Task: estimate the DFT (PBEsol) result for Pca2₁ ZrO₂ with 6.25% Ti on the cation sites ((001) film, εxx = εyy = -3%, single SQS cell (Zr₃₀Ti₂O₆₄)) (remark: not checked against measurements).
Answer: a-axis lattice constant 5.091 Å, b-axis lattice parameter 4.879 Å and unit-cell edge c 5.160 Å

Q: What does r2SCAN+rVV10 give for Ruddlesden-Popper Sr4Ti3O10 with 1 Zr for Ti in 2 formula units (stress-free, space group C2/m, the ideal Ruddlesden-Popper cell's axes a ≤ b) (remark: not checked against measurements)?
A: The a-axis lattice constant is 3.914 Å, the unit cell parameter b is 3.914 Å, the cell parameter along the c axis is 28.414 Å, the volume per formula unit is 217.64 Å3 and the avg. ∠M–X–M (X = anion linking MX₆ octahedra) is 172.9 deg.

Q: What does DFT (r2SCAN) give for w-AlN with 6.25% Hf and 2.08% compensating vacancies on the cation sublattice ((0001) film, εxx = εyy = +2%, single SQS cell (Al₄₄Hf₃N₄₈)) (remark: not checked against measurements)?
A: The a-axis lattice constant is 3.205 Å and the unit-cell edge c is 4.933 Å.

Task: estimate the DFT (PBEsol) result for wurtzite Al0.67Sc0.33N with Hf on 4.17% of the cation sites and C on 4.17% of the anion sites (stress-free, one quasi-random Al30Sc16Hf2C2N46 cell) (remark: not checked against measurements).
Answer: a-axis lattice constant 3.311 Å and unit-cell edge c 4.915 Å

Q: What does RPBE give for AlB2-type hafnium diboride?
A: The cell parameter a is 3.163 Å and the unit-cell edge length c is 3.509 Å.
In experiments on it, a = 3.142, c = 3.474 Å (C32, Hf-rich).

Q: What does r2SCAN+rVV10 give for the (101̄0)-oriented 180° domain wall in Zn₀.₈₃₃Mg₀.₁₆₇O with the wurtzite structure (zigzag inversion domain boundary (IDB*), single random configuration of 216 sites)?
A: The monodomain lattice parameter a is 3.232 Å and the c-axis lattice parameter (single domain) is 5.178 Å.

Task: estimate the DFT (PBEsol) result for B2 rhodium aluminide (space group Pm3̄m).
Answer: cell parameter a 2.9722 Å
Experimentally, it has a = 2.981 Å (B2).

Task: estimate the r2SCAN+rVV10 result for La-doped layered hexagonal Ga₀.₇₅Sc₀.₂₅N (4.17% of cation sites, layers held flat) (relaxed lattice parameters and positions (zero stress), one Ga₃₄Sc₁₂La₂N₄₈ SQS, no configurational averaging) (remark: not checked against measurements).
Answer: a-axis lattice constant 3.451 Å and unit-cell edge c 4.637 Å

Q: What does r2SCAN+rVV10 give for wurtzite GaN with Y on 33.3% of the cation sites (stress-free, one quasi-random Ga32Y16N48 cell) (remark: not checked against measurements)?
A: The a-axis lattice constant is 3.398 Å and the unit-cell edge c is 5.298 Å.

Task: estimate the DFT (r2SCAN) result for LaRuSi (space group P4/nmm).
Answer: cell parameter a 4.247 Å and unit-cell edge length c 7.196 Å
As measured, LaRuSi (P4/nmm) has a = 4.211, c = 7.078 Å (diffraction).

Task: estimate the DFT (r2SCAN) result for a random bcc W0.75V0.25 alloy.
Answer: lattice parameter (a) 3.124 Å, mean first-neighbor V-V distance 2.688 Å, average V-W bond length 2.693 Å and mean first-neighbor W-W distance 2.716 Å

Q: What does r2SCAN+rVV10 give for Al/Ta co-substituted Pca2₁ HfO₂ (Al on 3.12% of cation sites, Ta on 3.12% of cation sites) (relaxed lattice parameters and positions (zero stress), one Hf₃₀AlTaO₆₄ SQS, no configurational averaging) (remark: not checked against measurements)?
A: The a-axis lattice constant is 5.229 Å, the b-axis lattice parameter is 5.000 Å and the unit-cell edge c is 5.032 Å.

Q: What does r2SCAN+rVV10 give for cubic rocksalt (B1) GaN with 41.7% yttrium substitution on the cation sublattice (relaxed lattice parameters and positions (zero stress), one Ga₂₈Y₂₀N₄₈ SQS, no configurational averaging) (remark: not checked against measurements)?
A: The a-axis lattice constant is 4.609 Å.

Task: estimate the DFT (r2SCAN) result for hafnium lead carbide MAX phase.
Answer: cell parameter a 3.3694 Å and unit-cell edge length c 14.5984 Å
When it is measured, a = 3.358 Å (powder).

Task: estimate the DFT (r2SCAN) result for sphalerite-type Al₀.₆₇Sc₀.₃₃N with 8.33% Mg occupancy of the cation sites and 8.33% O occupancy of the anion sites (relaxed lattice parameters and positions (zero stress), one Al₂₈Sc₁₆Mg₄N₄₄O₄ SQS, no configurational averaging) (remark: not checked against measurements).
Answer: a-axis lattice constant 4.556 Å

Q: What does hybrid DFT (HSE06) give for ZrO₂ in the polar orthorhombic Pca2_1 structure doped with Sn at 6.25% of cation sites and containing uncompensated O vacancies at 3.12% of O sites (relaxed lattice parameters and positions (zero stress), one Zr₃₀Sn₂O₆₂ SQS, no configurational averaging) (remark: not checked against measurements)?
A: The a-axis lattice constant is 5.293 Å, the b-axis lattice parameter is 5.046 Å and the unit-cell edge c is 5.101 Å.

Q: What does DFT (PBEsol) give for D019 MoIr₃?
A: The cell parameter a is 5.4799 Å and the unit-cell edge length c is 4.3706 Å.
As measured, it has a = 5.487, c = 4.385 Å (polycrystal, X-ray powder diffraction).

Q: What does DFT (r2SCAN) give for Zn and Ti co-doped wurtzite AlN (16.7% and 16.7% of cation sites, respectively) ((0001) film, εxx = εyy = +1%, single SQS cell (Al₃₂Zn₈Ti₈N₄₈)) (remark: not checked against measurements)?
A: The a-axis lattice constant is 3.200 Å and the unit-cell edge c is 4.997 Å.

Task: estimate the r2SCAN+rVV10 result for the 180° domain wall on (010) in polar orthorhombic (Pca21) Zr0.875Ce0.125O2 (with the tetragonal pattern reversed and the polar layers in register, which is locally Pbca, one random arrangement of 168 sites).
Answer: monodomain lattice parameter a 5.305 Å, lattice constant b (of a single domain) 5.114 Å and c-axis lattice parameter (single domain) 5.139 Å

Q: What does DFT (r2SCAN) give for Pca2₁ Hf₀.₅Zr₀.₅O₂ with 3.12% Ge on the cation sites (relaxed lattice parameters and positions (zero stress), one Zr₁₆Hf₁₅GeO₆₄ SQS, no configurational averaging) (remark: not checked against measurements)?
A: The a-axis lattice constant is 5.279 Å, the b-axis lattice parameter is 5.041 Å and the unit-cell edge c is 5.073 Å.

Task: estimate the r2SCAN+rVV10 result for polar orthorhombic (Pca21) HfO₂ with La on 6.25% of the cation sites and compensating vacancies on 1.56% of the O sites ((111) film, εxx = εyy = 0%, single SQS cell (Hf₃₀La₂O₆₃)) (remark: not checked against measurements).
Answer: a-axis lattice constant 5.260 Å, b-axis lattice parameter 5.045 Å and unit-cell edge c 5.095 Å

Q: What does DFT (PBEsol) give for a rocksalt (RS) Al₀.₇₅Sc₀.₂₅N supercell with substitutional doping of 2.08 Zn per 100 cations and 2.08 O per 100 anions (relaxed lattice parameters and positions (zero stress), one Al₃₅Sc₁₂ZnN₄₇O SQS, no configurational averaging) (remark: not checked against measurements)?
A: The a-axis lattice constant is 4.176 Å.

Q: What does DFT (PBEsol) give for Sc-substituted wurtzite AlN (25% of all cation sites) with substitution limited to every second c-plane cation layer (fully relaxed Al₃₆Sc₁₂N₄₈ supercell)?
A: The a-axis lattice constant is 3.219 Å and the unit-cell edge c is 5.038 Å.

Q: What does DFT (PBEsol) give for epsilon-Au₃In (a < b setting)?
A: The cell parameter a is 4.7198 Å, the unit-cell parameter b is 5.8796 Å and the unit-cell edge length c is 5.1584 Å.
In the lab, it shows a = 4.746, b = 5.864, c = 5.168 Å (X-ray diffraction, on the paper's own axes).